GeP, sheet, +0.5% biaxial strain in its plane
functional: GLLB-SC
electron band mass: 0.27 m_0

AlScSi2O7 (C2)
functional: SevenNet-l3i5 (machine-learned potential)
remark: without LO-TO splitting
ω_max(Γ): 1061 cm⁻¹

ZrCu (Cm), (010) in-plane biaxial strain of +1.5%
functional: DFT-PBE
atomic volume: 17.8 Å³ per atom

aluminum nitride (AlN)
functional: PET-MAD-S 1.6 (machine-learned potential)
bulk modulus: 193 GPa
measured: bulk modulus 201 GPa (ceramic, hot pressed, 1% porosity)

Ga4YN5 (C2/m)
functional: DFT-r2SCAN
remark: doubtful
hole effective mass mh* harmonically averaged over directions: 0.705 m_0

ordered FeS0.5Se0.5 (P4mm)
functional: DFT (LDA)
D(E) averaged from about 0.2 eV below to about 0.2 eV above EF: 0.639 states/eV per atom
average Fermi velocity: 2.750 10⁵ m/s

epsilon-titanium hydride, (110) in-plane biaxial strain of -1%
functional: WC
D(E) averaged from about 0.2 eV below to about 0.2 eV above EF: 0.336 states/eV per atom
average Fermi velocity: 2.625 10⁵ m/s

Al3P2As (P3m1)
functional: DFT-PBEsol
polycrystalline transverse sound velocity: 3.922 km/s
Debye temperature (elastic): 469.3 K

HgCs2S2 (Pbam), (010) in-plane biaxial strain of +2.4%
functional: DFT-PBEsol
d_max from Cs to its first coordination shell: 4.632 Å
ε⊥ (normal to the (010) plane): -2.061 %

NiTiHf2Si4 (Pm)
functional: optB88-vdW
D(E) averaged from about 0.2 eV below to about 0.2 eV above EF: 0.567 states/eV per atom

Al3B5N8 (Pmm2), at 6 GPa
functional: rev-vdW-DF2
lattice parameter along the a axis: 2.690 Å
unit cell dimension b: 5.676 Å
cell length c: 9.667 Å
density: 2.779 g cm⁻³
⟨dNN⟩: 1.520 Å
shortest N–X distance (X in the first shell): 1.378 Å

B2PN (P-4m2), at a pressure of 2 GPa
functional: PET-MAD-S 1.6 (machine-learned potential)
lowest zone-center optical phonon frequency (negative if imaginary): 433.8 cm⁻¹

Al2ScYO6 (P2_1/c), at a pressure of 7.5 GPa
functional: DFT-PBE
electron band mass: 0.50 m_0

hexagonal La2O3 (P-3m1), +3% biaxial strain in the (0001) plane
functional: PET-OMat-S+D3(BJ) (machine-learned potential)
remark: without LO-TO splitting
ω_max(Γ): 432 cm⁻¹
measured: unstrained La2O3 (P-3m1): highest zone-centre phonon 408 cm⁻¹ (single crystal, Raman spectroscopy)

SnWO5 (Pm), +2.4% uniaxial strain along [001]
functional: DFT-PBEsol
remark: doubtful: the gap is so narrow that the bands may be inverted
hole effective mass mh* harmonically averaged over directions: 2.165 m_0

NiPtCo2 (Pmmm)
functional: DFT-r2SCAN
computed band gap: 0.00 eV

niobium dioxide (NbO2) (I4_1/amd)
functional: DFT-r2SCAN
D(E) averaged from about 0.2 eV below to about 0.2 eV above EF: 0.231 states/eV per atom

CsCl-type AgLa
functional: DFT-PBE
formation energy per atom: -0.27 eV/atom

ZnSnO2 (P4mm)
functional: PBE+D3(BJ)
remark: doubtful: the cell is unstable against strain in DFT
second-order elastic constant C11: 90.59 GPa
second-order elastic constant C12: 84.07 GPa
second-order elastic constant C13: 9.24 GPa
second-order elastic constant C33: 20.16 GPa
second-order elastic constant C44: -5.25 GPa

Ge (Cmcm)
functional: PET-OMat-S (machine-learned potential)
Debye temperature (elastic): 301.2 K
measured: Ge (phase not stated): Debye temperature 377 K (150 K, calorimetric)

cubic perovskite lanthanum aluminate, (111) in-plane biaxial strain of -1%
functional: PET-OMAD-S (machine-learned potential)
energy difference ΔE with respect to the unstrained lattice: 2.956 meV/atom
direction-averaged in-plane stress σip (positive for tension): -4.468 GPa

ReWSe4 (P2_1/m), at a pressure of 6 GPa
functional: optB88-vdW
D(E) averaged from about 0.4 eV below to about 0.4 eV above EF: 0.319 states/eV per atom

ordered W0.375Mo0.625N (Pmm2), Pmm2 atomic arrangement with 56% mixed pairs
functional: DFT-r2SCAN
density: 11.84 g cm⁻³
⟨dNN⟩: 2.153 Å
lattice parameter along the a axis: 2.838 Å
unit cell dimension b: 11.47 Å
cell length c: 4.929 Å

NiReSb (F-43m)
functional: RPBE
second-order elastic constant C11: 200.1 GPa
second-order elastic constant C12: 141.1 GPa
second-order elastic constant C44: -20.39 GPa

ordered W0.5Mo0.5Te2 (P-6m2)
functional: LDA+SOC
G_Hill: 37.49 GPa
Hill-averaged Young's modulus: 88.06 GPa
second-order elastic constant C11: 143.6 GPa
second-order elastic constant C12: 29.66 GPa
second-order elastic constant C13: 14.22 GPa
second-order elastic constant C33: 52.94 GPa

TaTiSe2Te2 (Pm)
functional: DFT-PBEsol
D(E) averaged from about 0.2 eV below to about 0.2 eV above EF: 0.543 states/eV per atom

ordered Li3Cd0.5Zn0.5 (R-3m), (0001) in-plane biaxial strain of -3.6%
functional: TPSS
D(E) averaged from about 0.2 eV below to about 0.2 eV above EF: 0.416 states/eV per atom
energy difference ΔE with respect to the unstrained lattice: 9.205 meV/atom
direction-averaged in-plane stress σip (positive for tension): -2.082 GPa

copper diphosphide (CuP2) (P2_1/c)
functional: SevenNet-l3i5+D3(BJ) (machine-learned potential)
atomic volume: 15.3 Å³ per atom
measured: volume 16.14 Å³/atom (diffraction)

4H-SiC (P63mc), +3% biaxial strain in the (0001) plane
functional: DFT-PBEsol
computed minimum direct band gap: 3.096 eV
measured: unstrained SiC (cubic, F-43m): smallest direct gap 6.0 eV (300 K)

LaIrSi3 (I4mm), -2% biaxial strain in the (001) plane
functional: DFT-r2SCAN
lowest zone-center optical phonon frequency (negative if imaginary): 120.3 cm⁻¹

LiKO8I2 (R-3m), at a pressure of 7.5 GPa
functional: HSE06@PBE
computed minimum direct band gap: 3.827 eV

Ge4SnSiN8 (R3m), (0001) in-plane biaxial strain of +1%
functional: DFT-PBEsol
atomic volume: 10.4 Å³ per atom